Computed values

MACE-MPA-0 (machine-learned potential) run on zinc sulfate [F-43m, #216] finished: energy of formation = -1.54 eV/atom; vs observed: ZnSO4 (Pnma): formation enthalpy = -983 kJ/mol, or -1.698 eV/atom (powder, standard thermochemical table)
PBEsol run on C40 chromium disilicide, ε = +2.4% along [0001], all other strain components zero finished: mean electron mass = 0.80 m_e; vs observed: unstrained CrSi2 (C40, P6222): electron mass = 20.2 m_e (density-of-states)
PBEsol run on Ni5Co3Al8 intermetallic [Pmmm, #47] finished: volume = 11.6 Å³/atom
PBEsol run on cesium silver bismuth bromide [P4/mmm, #123], uniaxial strain ε = +4.5% along [100] finished: volume = 36.9 Å³/atom
r2SCAN run on MgZnGe2O6 [R3, #146], fixed MgZnSn2O6 cell finished: calculated smallest direct gap = 2.488 eV
PBEsol run on NiAs-type nickel(II) telluride finished: density = 8.744 g/cm³, mean distance to the nearest neighbour = 2.611 Å, lattice constant a = 3.973 Å, lattice constant c = 5.176 Å, mean distance from the Ni site to its 8 nearest neighbours = 2.622 Å; vs observed: density = 8.5 g/cm³ (NiAs type, X-ray density, X-ray powder diffraction), a = 3.96, c = 5.35 Å (NiAs type)
PET-MAD-S 1.6 (machine-learned potential) run on cubic Laves phase CaPd2 finished: bulk modulus = 100 GPa
r2SCAN run on GeBi2S2Te2 [Imm2, #44] finished: volume = 30.6 Å³/atom